DFT results

crystal & space group & lab value & functional & result \\
\hline
LiFeAlH₆ & P6₃ & - & DFT-r2SCAN & effective mass of electrons 0.95 m₀ \\
Ba₃Al(BO₃)₃ & R3̄ & - & DFT-r2SCAN & magnitude of the B quadrupole coupling constant 2.70 MHz; B NQR frequency ν_NQR (highest line) 1.35 MHz \\
C14H16FeN2O6 & P21/c & - & r²SCAN+rVV10 & 2p orbital population per C atom (occupied states) 2.4; DOS-weighted average of E − E_VBM over occupied C 2p states -6.81 eV; 2p orbital population per O atom (occupied states) 4.8; DOS-weighted average of E − E_VBM over occupied O 2p states -6.04 eV \\
HfV₆Sn₄ & R3̄m & - & DFT-r2SCAN & EFG V_zz (Hf) -13.0 ×10²¹ V/m²; η_Q(Hf) 0.01; magnitude of the Hf quadrupole coupling constant 1060 MHz; Hf NQR frequency ν_NQR (highest line) 227 MHz; EFG V_zz (V) -5.52 ×10²¹ V/m²; η_Q(V) 0.28 \\
HfNbB4 & Immm & - & DFT-r2SCAN & spectral reflectance R(λ) at 450 nm 43 %; spectral reflectance R(λ) at 550 nm 52 %; spectral reflectance R(λ) at 633 nm 59 %; spectral reflectance R(λ) at 650 nm 61 % \\
ordered Hf₀.₅Ti₀.₅Zn₂ & F4̄3m & - & DFT-r2SCAN & imaginary part of the interband dielectric function at 3 eV 12; imaginary part of the interband dielectric function at 5 eV 9.4 \\
ZrCrMn & Imma & - & DFT-r2SCAN & ⟨q_Bader⟩(Zr) 1.16 e; ⟨q_Bader⟩(Cr) -0.42 e; ⟨q_Bader⟩(Mn) -0.74 e \\
Cs₂Pb₂Ti₂O₇ & P3̄m1 & - & DFT-r2SCAN & E(VB) − E(VB−1) 0.17 eV \\
ordered SnSe₀.₅S₁.₅ & P1̄ & - & r²SCAN+rVV10 & B_0 34 GPa \\
Ca₂AuGe & P4/mmm & - & DFT-r2SCAN & spectral width of the indefinite-permittivity range 0.00 eV; absorptive part ε_2 of the interband dielectric function averaged from 800 to 2500 nm 37 \\
Ag2V3PoS6 & P-62m & - & DFT-r2SCAN & effective mass of conduction electrons within the a–b plane 6.2 m₀; electron effective mass along the c axis 0.42 m₀ \\
HfMnGe & Pnma & - & DFT-r2SCAN & enthalpy of formation -0.62 eV/atom \\
Ni2InAl & P63/mmc & - & DFT-r2SCAN & spectral reflectance R(λ) at 450 nm 47 %; spectral reflectance R(λ) at 550 nm 44 %; spectral reflectance R(λ) at 633 nm 42 %; spectral reflectance R(λ) at 650 nm 42 % \\
Hf₅Fe₆Al & Immm & - & DFT-r2SCAN & unscreened plasma frequency 3.34 eV; Fermi-surface rms average of v_F 5.24 ×10⁵ m/s; ρ_0λ product 23.5 ×10⁻¹⁶ Ω m²; lowest free-carrier plasma energy 3.05 eV; maximum Drude plasma frequency 3.64 eV; ρλ along the most favorable axis 20.0 ×10⁻¹⁶ Ω m² \\
TiIr & Pm-3m & - & DFT-r2SCAN & unscreened Drude plasma energy 5.46 eV; lowest-energy plasmon 11.72 eV; absorptance averaged over the solar spectrum in the opaque limit 44 %; daylight transmittance of a 10 nm film 22 %; absorptive part ε_2 of the interband dielectric function averaged from 800 to 2500 nm 27 \\
Fe₆Ni₅Cu & Cmmm & - & DFT-r2SCAN & closest Fe–Fe contact distance 2.49 Å; Fe–Ni nearest-neighbor distance 2.50 Å; Ni–Cu nearest-neighbor distance 2.50 Å \\
Rb₂KVCl₆ & C2/m & - & r²SCAN+U+rVV10 & average Bader volume of Rb 29.6 Å³; average Bader volume of K 19.5 Å³; average Bader volume of V 9.3 Å³; average Bader volume of Cl 33.2 Å³ \\
ordered Zr₀.₅Ti₀.₅Zn & P4/mmm & - & DFT-r2SCAN & DOS at the Fermi level 0.18 per eV per atom \\
V₄OF₁₁ & P1 & - & r²SCAN+U shifted to the HSE06 gap & n(0) 1.74; electronic dielectric constant 3.02; refractive index at 589 nm 1.83; Δn (long-wavelength limit) 0.169; birefringence Δn at 589 nm 0.222; Abbe number (ν_d) 7.4 \\
C2H10N2O8P2Zn2 & C2/c & - & r²SCAN+rVV10 shifted to the HSE06 gap & n(0) 1.60; electronic dielectric constant 2.56; refractive index at 589 nm 1.61; Δn (long-wavelength limit) 0.012; birefringence Δn at 589 nm 0.013; Abbe number (ν_d) 76 \\
Na₂ZrBr₆ & R3̄ & - & r²SCAN + spin-orbit coupling & magnitude of the valence-band spin splitting 0.00 meV; valence-band spin-splitting strength α_v 0.00 eV Å; spin splitting of the conduction band 0.00 meV; CB spin-splitting coefficient α 0.00 eV Å \\
C₁₄H₁₄O₅ & P1̄ & - & r²SCAN+rVV10 & average Bader volume of C 8.5 Å³; average Bader volume of H 6.3 Å³; average Bader volume of O 15.0 Å³ \\
Cu(NH₃)₂CO₃ & P2₁/c & volume = 8.48 Å³/atom (diffraction) & r²SCAN+U+rVV10 & V/N 8.1 Å3/atom \\
RbOsH₂Cl₈ & P1̄ & - & r²SCAN+rVV10 & average Bader volume of Rb 27.8 Å³; average Bader volume of Os 12.9 Å³; average Bader volume of H 3.6 Å³; average Bader volume of Cl 28.9 Å³ \\
Mn₂FeAs₂ & Ibam & - & DFT-r2SCAN & Fermi-level DOS projected onto Mn 3d orbitals (per eV per Mn atom) 0.092; Fermi-level DOS projected onto Fe 3d orbitals (per eV per Fe atom) 0.51; Fermi-level DOS projected onto As 4s orbitals (per eV per As atom) 0.009; Fermi-level DOS projected onto As 4p orbitals (per eV per As atom) 0.12 \\
La4GaTeSe2 & P2/m & - & r²SCAN+rVV10 & Fermi-level DOS including spin-orbit effects 0.55 per eV per atom \\
Al₂AmTe₄ & P4/nbm & - & r²SCAN+rVV10 & V/N 31.7 Å3/atom \\
K₂TiO₃ & Cmcm & - & DFT-r2SCAN & electron effective mass along the c axis 1.1 m₀; a-axis electron effective mass 3.3 m₀; conduction-band effective mass along b 6.3 m₀ \\
TiTe₂ & R3̄m & TiTe2 (P-3m1): band gap = 0 eV (metallic, no gap) & DFT-HSE06 & computed band gap with SOC 0.00 eV \\
NaThCoH₆ & F4̄3m & - & DFT-r2SCAN & computed direct band gap 0.96 eV; computed band gap with SOC 0.93 eV \\
Zr₄PdPt & P4/mcc & - & DFT-r2SCAN & real dielectric function ε_1(633 nm) -6.2; imaginary permittivity ε″ at 633 nm 22 \\
Zr₅TaSb₂ & I4/mcm & - & DFT-r2SCAN & spectral reflectance R(λ) at 450 nm 47 %; spectral reflectance R(λ) at 550 nm 53 %; spectral reflectance R(λ) at 633 nm 55 %; spectral reflectance R(λ) at 650 nm 54 % \\